Computed values

Q: What does PET-MAD-S 1.6 (machine-learned potential) give for Zr3TiN2 in Amm2?
A: The highest zone-centre vibration of the computed cell is 543.0 cm⁻¹ and the energy of mixing from Zr2N and Ti2N in the Pnnm structure is 37.32 meV/atom.

Task: estimate the HSE result for BaSrLi in I4mm.
Answer: lowest optical phonon at the zone centre (negative if imaginary) 54.66 cm⁻¹

Q: What does LDA (VWN) give for ErHBr2 in P63/mmc?
A: The calculated band gap is 0.00 eV.

Q: What does GGA-PBEsol give for MgGa2Se4 in I-42m (remark: doubtful)?
A: The hole mass (harmonic mean over directions) is 0.326 m_e.

Q: What does MACE-MPA-0 (machine-learned potential) give for Li₂AgBiBr₆ in R3 (+3% biaxial strain in the (0001) plane)?
A: The energy relative to the unstrained cell is 6.051 meV/atom and the mean in-plane stress, positive in tension is 1.085 GPa.

Q: What does GGA-PBEsol give for Ga₂AlP₃ in I-4m2 (at 6 GPa)?
A: The volume is 19.0 Å³/atom.

Q: What does GGA-PBEsol give for WV2C2 in R-3m (remark: without LO-TO splitting)?
A: The top optical phonon is 650 cm-1.

Q: What does BEEF-vdW give for Zr3SnH in Pm-3m (on the lattice of Ti3SnH)?
A: The density of states within about 0.2 eV of the Fermi level is 0.971 states/eV per atom.

Q: What does rSCAN give for CaNb2O6 in C2/m (remark: doubtful: it includes the strain energy of another functional's geometry)?
A: The energy of formation is -3.02 eV/atom.
Experimentally, CaNb2O6 (Pbcn) has a formation enthalpy of -2664 kJ/mol (powder, 298.15 K).

Q: What does GGA-PBEsol give for ScAl4Sb2P3 in P1?
A: The energy of formation is -0.40 eV/atom.

Task: estimate the r²SCAN result for K₂AgSb in Cmcm (-2.25% uniaxial strain along [100]).
Answer: lattice constant a 10.25 Å, lattice constant b 8.373 Å, lattice constant c 6.279 Å, density 3.794 g/cm³, mean distance to the nearest neighbour 3.107 Å and shortest distance from Sb to its first shell of neighbours 2.705 Å

Q: What does rMS-RPBEl give for Cu₂MnSbS₄ in I-42m?
A: The density of states within about 0.4 eV of the Fermi level is 0.318 states/eV per atom, the spin polarisation near the Fermi level is 35.22 % and the largest spin moment on one atom is 4.168 μB.

Task: estimate the MGGAC result for AlAsO₄ in P2₁ (remark: doubtful).
Answer: hole mass (harmonic mean over directions) 3.221 m_e

Q: What does GGA-PBEsol give for KCsAl2Si2 in P4mm?
A: The energy of formation is -0.10 eV/atom.

Q: What does GGA-PBEsol give for Na2TaBiO6 in R3 (at 2 GPa)?
A: The volume is 12.3 Å³/atom.

Task: estimate the GGA-PBEsol result for Li₂YAlSeS₃ in Pm.
Answer: energy of formation -1.49 eV/atom